NiPt4Fe3 (#51) / r²SCAN+rVV10 / D(E) averaged from about 0.4 eV below to about 0.4 eV above E_F: 0.620 states/eV per atom / spin polarization near the Fermi level: -47.91 % / highest spin moment of any atom: 3.370 Bohr magnetons
AuZr (#129), (101) surface, 12.2 Å film / r²SCAN+SOC (remark: doubtful: it includes the strain energy of another functional's geometry) / γ_surf: 1.99 J/m²
L12 SnNi3 (#221), iridium on the nickel site, 8.33% Ir / HSE06 / D(E) averaged from about 0.4 eV below to about 0.4 eV above E_F: 0.506 states/eV per atom
In2ZnBa4 (#139), lead on the indium site, 1 in 8 / optB88-vdW / D(E) averaged from about 0.4 eV below to about 0.4 eV above E_F: 0.901 states/eV per atom
NiPtV6 (#200), cobalt on the nickel site, 1 in 4 / r²SCAN+SOC / D(E) averaged from about 0.4 eV below to about 0.4 eV above E_F: 1.160 states/eV per atom
ZrScN2 (#166), (11-20) surface, 6.4 Å film / HSE12s / calculated band gap E_g: 0.00 eV
NiRuNbMg (#216) / LDA (VWN) / D(E) averaged from about 0.4 eV below to about 0.4 eV above E_F: 0.768 states/eV per atom
LaInAl (Pnma) / r²SCAN / length of lattice vector a: 7.642 angstrom / b-axis lattice constant: 4.649 angstrom / lattice parameter c: 8.844 angstrom
K2GeF6 (P-3m1), neutral F vacancy, 27-atom cell / PBEsol / net spin magnetic moment per cell: 1 Bohr magnetons
zinc metatitanate (#2), (010) surface, 9.7 Å film / HSE06 / calculated E_g^dir: 5.142 eV [measured: bulk ZnTiO3 (R-3): band gap = 3.1 eV]
TlAgCs2F6 (#225), indium on the thallium site, 1 in 4 / RS-DDH (remark: doubtful) / calculated widest gap in the density of states around E_F: 3.266 eV
GaIn2As2Sb (#119), (100) surface, 6.4 Å film / PBEsol / calculated band gap E_g: 0.00 eV
TiNb4 (C2/m), (100) surface, 6.7 Å film / r²SCAN / WF: 3.59 eV
WVS3Se (P3m1), I substituting for S (site 1 of 6), 1 in 18 / PBEsol+DMFT / max. long-lived d moment (PM state): 0.542 Bohr magnetons / maximum instantaneous local moment of a d shell: 1.863 Bohr magnetons
diniobium pentoxide (#12) / vdW-DF-cx (remark: doubtful: it relaxed to a cell whose proportions differ from the given one's by over 8%) / G_Hill: 25.60 GPa / Young's modulus E in the Hill approximation: 67.81 GPa / Poisson's ratio from the Hill-averaged bulk and shear moduli: 0.324 / longitudinal wave velocity of the polycrystalline aggregate: 5.138 km s⁻¹ / transverse wave speed c_T in a polycrystalline solid: 2.619 km s⁻¹ / Debye characteristic temperature from elastic data: 340.5 K [measured: Nb2O5 (P2/m): shear modulus = 58.5 GPa (polycrystal, 295 K, sonic resonance), Poisson's ratio = 0.32 (polycrystal, 295 K, sonic resonance); Nb2O5 (phase not stated): Young's modulus = 180 GPa (298 K)]
PdNi3 (P4/mmm) / PBEsol / bulk modulus B: 217 GPa
Mg3Ga13 (Amm2), neutral Mg vacancy (next to 10 Ga and 2 Mg), 32-atom cell / HSE06 (remark: doubtful) / D(E) averaged from about 0.4 eV below to about 0.4 eV above E_F: 0.365 states/eV per atom
ordered Mg0.25Cd0.5Zn0.25O (#12) / r²SCAN (remark: doubtful) / harmonic mean of the directional hole effective masses: 0.906 m0
PbFCl-type NdSeF / PBEsol / highest spin moment of any atom: 2.999 Bohr magnetons
ordered Mg0.25Cd0.75Se0.25Te0.75 (#38), chlorine on the selenium site, 1 in 4 / AM05 (remark: doubtful: it includes the strain energy of another functional's geometry) / substitutional energy: 0.61 eV
zinc tetracyanidoborate, ultrathin sheet / GAM / calculated widest gap in the density of states around E_F: 5.338 eV / calculated energy gap between occupied and unoccupied states: 5.338 eV
GdTaO4 (P2/c), V substituting for Ta, 1 in 4 / PBEsol+DMFT / max. long-lived d moment (PM state): 0.045 Bohr magnetons / maximum instantaneous local moment of a d shell: 1.456 Bohr magnetons
Ag5Cu3Ti (#44) / HSE06 / D(E) averaged from about 0.4 eV below to about 0.4 eV above E_F: 0.369 states/eV per atom / spin polarization near the Fermi level: 21.90 % / highest spin moment of any atom: 1.305 Bohr magnetons
B2 nickel monoaluminide (#221), zinc on the aluminum site, 12.5% Zn / r²SCAN / length of lattice vector a: 2.860 angstrom / doped-site bond distance d_avg, averaged over the 8 nearest neighbours: 2.495 angstrom / change in cell volume per atom: -0.104 %
Zn2Au2Ni (#12), (001) surface, 10.6 Å film / r²SCAN / average nearest-neighbour interatomic distance: 2.531 angstrom / slab thickness between the outermost nuclei: 8.688 angstrom / shortest interatomic distance: 2.463 angstrom
LaKSiS4 (#4) / r²SCAN / length of lattice vector a: 6.622 angstrom / b-axis lattice constant: 6.682 angstrom / lattice parameter c: 8.705 angstrom
MnSc2S4 (#12), chlorine on the sulfur site (4-fold site), 1 in 16 / HSE06 (remark: doubtful: it includes the strain energy of another functional's geometry) / substitutional energy: 0.41 eV
Zr3N (R-3c) / r²SCAN / D(E) averaged from about 0.4 eV below to about 0.4 eV above E_F: 0.730 states/eV per atom
AuLaAsH (#156), (11-20) surface, 13.0 Å film / PBEsol / electron affinity χ: 4.01 eV
LuSeO3F (#11), (010) surface, 6.9 Å film / HSE06 / γ_surf: 0.40 J/m²
Cu4Ni (#87), (110) surface, 7.9 Å film / LDA / D(E) averaged from about 0.2 eV below to about 0.2 eV above E_F: 0.484 states/eV per atom
RhRu2 (#164), (10-10) surface, 9.3 Å film / PBEsol / γ_surf: 3.16 J/m²